Computed values

| compound | space group | theory | remark | ΔHf [eV per atom] | experiment |
|---|---|---|---|---|---|
| lanthanum oxide (La₂O₃) | Pnma, no. 62 | PBE+D3(BJ) | doubtful: it includes the strain energy of another functional's geometry | -3.35 | La2O3 (P-3m1): formation enthalpy -1793 kJ/mol (298 K, combustion calorimetry) |